formula, symmetry, system, method, result, experiment
As2S3, "P63cm, No. 185", -, HSE06, calculated Eg 2.3 eV, As2S3 (phase not stated): band gap = 2.44 eV
Cu6MnHfSb6F42, "P-1, No. 2", -, r2SCAN, volume 14 Å³/atom, -
Sc27GeN25, "P4mm, No. 99", -, r2SCAN, net magnetization 0.0 μB/atom, -
Zn2Mo3O8, "P63mc, No. 186", -, r²SCAN+rVV10, volume 11 Å³/atom, "volume = 11.03 Å³/atom (293 K, diffraction)"
Li2Cu2HgZnSn2S8, "P-4, No. 81", (210) facet, r2SCAN, surface energy γ 0.7 J/m², -
NiHf6Te8, "R-3, No. 148", "(11-23) facet, nonmagnetic calculation", r2SCAN, surface energy γ 0.3 J/m², -
Co4GeSi7, "P-43m, No. 215", -, r2SCAN, net magnetization 0.0 μB/atom, -
AgMo6Te6, C2/m, -, r²SCAN+rVV10, formation energy from the elements -0.2 eV/atom, -
Ti3Nb3Pb2B, "P-62m, No. 189", -, PBEsol, density 8.89 g/cm³; signed distance to the hull of all other phases (positive above) 67 meV per atom; DOS at the Fermi level 1.01 per eV per atom, -
HgCd3O4, "Pmn21, No. 31", -, r2SCAN, volume 17 Å³/atom, -
Ca4MgSn3, "I4/mcm, No. 140", -, r2SCAN, modulus of rigidity (G) 21 GPa; Young modulus 53 GPa, -
Ga2Sn2S5, Pna21, -, HSE06, calculated lowest direct bandgap 2.40 eV; calculated electronic band gap Eg with SOC included 2.27 eV, Ga2Sn2S5 (orthorhombic): band gap = 2.02 eV